Computed values

With PET-OMat, Reuss's bound at 300 K, on a structure that the potential relaxed and DFT didn't, we obtain for CoP in Pnma a bulk modulus B of 178 GPa. With r2SCAN, we obtain for t-zirconia a high-frequency dielectric constant ε∞ of 5.07. Measurements on ZrO2 (P42/nmc) find an electronic permittivity of 4.9 (tetragonal, average over directions). With HSE06 with spin-orbit coupling, we obtain for RbAuI3 in C2/m (using the r2SCAN-rVV10 relaxed structure) a theoretical minimum vertical gap between the valence and conduction bands of 0.91 eV. With PBE, we obtain for vacancy-ordered double perovskite cesium tellurium bromide a unit cell dimension a of 11.325 Å. When Cs2TeBr6 (Fm-3m) is measured, a = 10.919 Å (cubic). With PET-OMat, harmonic, on a structure that the potential relaxed and DFT didn't, we obtain for orthorhombic neodymium gallate (remark: without LO-TO splitting) a highest Γ-point phonon frequency of 631 cm-1. Calculations on chalcopyrite copper iron sulfide with PBE0 (remark: the highest polar mode's) yield a zone-center TO phonon frequency of 358 cm-1. Calculations on LaB4 in P4/mbm with HSEsol yield a V/N of 10.9 Å3/atom. Experiment gives LaB4 (P4/mbm) a volume of 11.21 Å³/atom (diffraction). With PBE0, we obtain for Bi2I4O13 in P212121 a unit cell dimension a of 5.861 Å, a unit-cell parameter b of 12.390 Å and a cell length c of 16.937 Å. Measurements on Bi2I4O13 (P212121) find a = 5.683, b = 12.394, c = 16.849 Å (163 K, diffraction, on the paper's own axes). With LDA, we obtain for spinel mercury indium sulfide a unit cell dimension a of 10.771 Å. When it is measured, a = 10.812 Å (spinel). With PBEsol, we obtain for pyrophanite (manganese titanate) in R-3 (remark: without LO-TO splitting) a highest Γ-point phonon frequency of 629 cm-1. As measured, it has a highest zone-centre phonon of 684 cm⁻¹ (ilmenite, ceramic, 300 K, Raman spectroscopy). With HSEsol, we obtain for livingstonite (HgSb4S8) a V/N of 23.8 Å3/atom. In experiments on it, the volume is 24.23 Å³/atom (diffraction). With HSE06, we obtain for sodium trihydrogen selenite in P21/c a theoretical minimum vertical gap between the valence and conduction bands of 6.10 eV. Experiment gives NaH3Se2O6 (P21/c) an optical gap of 4.9 eV (single crystal, 298 K, approximate value, optical absorption edge). Calculations on cuprous chromite in R-3m with vdW-DF3-opt2 yield a theoretical minimum vertical gap between the valence and conduction bands of 1.56 eV. In the lab, it shows a smallest direct gap of 3.24 eV (powder, 295 K, diffuse reflectance). With SCAN, we obtain for chromium(III) sulfate in R-3 a theoretical E_gap of 3.30 eV. With RPBE, we obtain for monazite lanthanum phosphate a V/N of 13.7 Å3/atom. Measurements on it find a volume of 12.66 Å³/atom (diffraction). With BEEF-vdW, we obtain for lawsonite (CaAl2Si2O7(OH)2·H2O) in Cmcm a V/N of 9.2 Å3/atom. As measured, it has a volume of 8.89 Å³/atom (296 K, diffraction). With revPBE+D3, we obtain for inverse spinel cobalt ferrite in Imma (remark: D3 may have made this false) a bulk modulus B of 172 GPa. In the lab, CoFe2O4 (Fd-3m) shows a bulk modulus of 185.7 GPa. With r2SCAN+rVV10, we obtain for Tm2CdS4 in Fd-3m (remark: 4f levels left out) a theoretical minimum vertical gap between the valence and conduction bands of 1.58 eV. In the lab, Tm2CdS4 (Fd-3m) shows a band gap of 2.4 eV (spinel). With SCAN, we obtain for zinc blende aluminum arsenide in F-43m a V/N of 22.8 Å3/atom. As measured, it has a volume of 22.67 Å³/atom (diffraction). With rev-vdW-DF2, we obtain for Na2In2SiS6 in Cc a V/N of 24.9 Å3/atom. When it is measured, the volume is 24.43 Å³/atom (293 K, diffraction). With vdW-DF-cx, we obtain for Sc5Ge3 in P63/mcm a V/N of 19.6 Å3/atom. Calculations on BaDy2CuO5 in Pnma with r2SCAN yield a V/N of 13.6 Å3/atom. Measurements on it find a volume of 13.73 Å³/atom (diffraction). Calculations on Ta4AlC3 in P63/mmc with r2SCAN0 (remark: the same as without the splitting, since it is a metal in r²SCAN0) yield a highest Γ-point phonon frequency including LO-TO splitting of 732 cm-1. Calculations on BaCu2GeS4 in P3121 with revPBE yield a V/N of 22.8 Å3/atom. As measured, BaCu2GeS4 (P31) has a volume of 21.65 Å³/atom (diffraction).